| crystal | space group | case | theory | result | measured |
|---|---|---|---|---|---|
| ThCr2Si2-type BaCo2As2 | - | without spin polarization | DFT (PBE) | cell parameter a 3.898 Å; lattice constant c 12.93 Å; mass density 6.849 g/cm^3; mean nearest-neighbour (NN) spacing 2.541 Å | BaCo2As2 (ThCr2Si2-type tetragonal, I4/mmm): a = 3.958, c = 12.67 Å (x-ray diffraction) |
| NiB | Cmcm | - | DFT (PBEsol) | cell parameter a 2.891 Å; lattice constant b 7.305 Å; lattice constant c 2.970 Å; mass density 7.361 g/cm^3; mean nearest-neighbour (NN) spacing 1.935 Å; d_min(B–first shell) 1.788 Å | a = 2.925, b = 7.396, c = 2.966 Å (diffraction, on the paper's own axes), density 7.13 g/cm³ (CrB type) |
| hexagonal Ti3Co3GeSi2 | P-6 | +1.2% [1-100] uniaxial strain | DFT-LDA | cell parameter a 6.013 Å; lattice constant c 3.614 Å; mass density 6.638 g/cm^3; mean nearest-neighbour (NN) spacing 2.377 Å; d_min(Si–first shell) 2.288 Å; distance from Si to its farthest first-shell neighbor 2.568 Å | - |
| monoclinic silver copper manganese arsenide AgCuMn2As2 | Pm | -1.5% [100] uniaxial strain | DFT (PBE) | cell parameter a 7.046 Å; lattice constant b 3.639 Å; lattice constant c 7.937 Å; mass density 7.468 g/cm^3; mean nearest-neighbour (NN) spacing 2.498 Å; d_min(As–first shell) 2.421 Å | - |
| Pt6NiB3 | Cm | - | DFT (PBE) | cell parameter a 13.29 Å; lattice constant b 7.697 Å; lattice constant c 4.922 Å; cell angle beta (conventional cell) 91.60 degrees | - |
| orthorhombic Al2AsPO8 | P222 | - | PBE+D3(BJ) | cell parameter a 4.802 Å; lattice constant b 5.052 Å; lattice constant c 7.238 Å; mass density 2.722 g/cm^3; mean nearest-neighbour (NN) spacing 1.684 Å | - |
| tetragonal Ni2PCl | P-4m2 | biaxially strained by +1% in the (001) plane | DFT (PBE) | cell parameter a 3.140 Å; lattice constant c 6.544 Å; mass density 4.730 g/cm^3; mean nearest-neighbour (NN) spacing 2.218 Å; d_min(Cl–first shell) 2.373 Å; distance from Cl to its farthest first-shell neighbor 2.373 Å | - |
| tetragonal copper sulfide Cu2S | I4_1/amd | - | DFT (PBEsol) | cell parameter a 6.855 Å; lattice constant c 3.788 Å; mass density 5.939 g/cm^3; mean nearest-neighbour (NN) spacing 2.226 Å; d_min(S–first shell) 2.226 Å; distance from S to its farthest first-shell neighbor 2.226 Å | Cu2S (chalcocite, orthorhombic): density 5.6 g/cm³ |
| monoclinic MoRuSe2Te2 | P2/m | - | DFT (PBE) | cell parameter a 5.545 Å; lattice constant b 3.651 Å; lattice constant c 6.468 Å; mass density 7.747 g/cm^3; mean nearest-neighbour (NN) spacing 2.567 Å; cell angle beta (conventional cell) 92.83 degrees | - |
| monoclinic ordered W0.125Mo0.875N | Cm | biaxially strained by +1.5% in the (010) plane | DFT (r2SCAN) | cell parameter a 10.19 Å; lattice constant b 5.679 Å; lattice constant c 5.718 Å; mass density 9.707 g/cm^3; mean nearest-neighbour (NN) spacing 2.166 Å; d_min(Mo–first shell) 2.133 Å | - |
| tetragonal calcium cobalt arsenide Ca2Co3As4 | I4/mmm | - | DFT (PBE) | cell parameter a 3.985 Å; lattice constant c 39.54 Å | - |
| cubic sodium arsenide Na3As | Fm-3m | - | DFT (PBEsol) | cell parameter a 7.073 Å; mass density 2.701 g/cm^3; mean nearest-neighbour (NN) spacing 3.063 Å; d_min(As–first shell) 3.063 Å; distance from As to its farthest first-shell neighbor 3.063 Å | Na3As (Na3As type, P63/mmc): density 2.37 g/cm³ (X-ray density) |
| rhombohedral BiAlO3 | R3c | -1.2% uniaxial strain along [0001] | DFT (PBEsol) | cell parameter a 5.382 Å; lattice constant c 13.14 Å; mass density 8.583 g/cm^3; mean nearest-neighbour (NN) spacing 1.977 Å; d_min(O–first shell) 1.887 Å; mean transverse strain ε_trans 0.151 % | unstrained BiAlO3 (R3c): a = 5.375, c = 13.391 Å (powder); unstrained BiAlO3 (perovskite, R3c): density 8.201 g/cm³ (from unit-cell volume) |
| Rb2Co4O7 | C2/m | - | PBE+U | cell parameter a 5.149 Å; lattice constant b 8.845 Å; lattice constant c 6.843 Å; cell angle beta (conventional cell) 91.10 degrees | - |
| orthorhombic rubidium lanthanum copper oxide RbLaCuO3 | Imm2 | at 4 GPa | DFT (PBEsol) | cell parameter a 3.594 Å; lattice constant b 3.996 Å; lattice constant c 12.24 Å; mass density 6.345 g/cm^3; mean nearest-neighbour (NN) spacing 2.090 Å; d_min(La–first shell) 2.220 Å | - |
| cubic yttrium boride YB6 | Pm-3m | - | DFT (PBE) | cell parameter a 4.098 Å; mass density 3.710 g/cm^3; mean nearest-neighbour (NN) spacing 1.827 Å | a = 4.08 Å (CaB6 type), density 3.7 g/cm³ |
| Pb4SnSeTe4 | Imm2 | +2.4% uniaxial strain along [001] | DFT (PBE) | cell parameter a 4.528 Å; lattice constant b 6.470 Å; lattice constant c 23.50 Å; mass density 7.414 g/cm^3; mean nearest-neighbour (NN) spacing 3.123 Å; d_min(Sn–first shell) 3.113 Å | - |
| orthorhombic ordered Ge0.125Si0.875 | Amm2 | - | DFT (r2SCAN) | cell parameter a 3.865 Å; lattice constant b 7.728 Å; lattice constant c 10.93 Å; mass density 2.739 g/cm^3; mean nearest-neighbour (NN) spacing 2.359 Å | - |
| monoclinic ordered Sn0.75Ge0.25O2 | C2/m | -3% [100] uniaxial strain | DFT (PBE) | cell parameter a 9.156 Å; lattice constant b 6.354 Å; lattice constant c 4.843 Å; mass density 6.562 g/cm^3; mean nearest-neighbour (NN) spacing 1.986 Å; d_min(Sn–first shell) 2.046 Å | - |
| orthorhombic FeWO3F2 | Cmcm | - | PBE+U | cell parameter a 3.756 Å; lattice constant b 10.33 Å; lattice constant c 9.918 Å | - |
| rhombohedral RuNiCu2 intermetallic | R3m | - | DFT (PBE) | cell parameter a 2.607 Å; lattice constant c 25.17 Å; mass density 9.648 g/cm^3; mean nearest-neighbour (NN) spacing 2.546 Å | - |
| orthorhombic titanium palladium silicide TiPdSi2 | Pmc2_1 | - | DFT (PBEsol) | cell parameter a 3.728 Å; lattice constant b 4.758 Å; lattice constant c 6.525 Å; mass density 6.039 g/cm^3; mean nearest-neighbour (NN) spacing 2.442 Å; d_min(Si–first shell) 2.435 Å | - |
| orthorhombic TiCu3Al8 intermetallic | C222 | - | DFT (PBEsol) | cell parameter a 5.040 Å; lattice constant b 8.880 Å; lattice constant c 8.316 Å; mass density 4.054 g/cm^3; mean nearest-neighbour (NN) spacing 2.554 Å | - |
| trigonal In3P2As | P3m1 | - | DFT-LDA | cell parameter a 4.171 Å; lattice constant c 10.22 Å; mass density 5.189 g/cm^3; mean nearest-neighbour (NN) spacing 2.539 Å | - |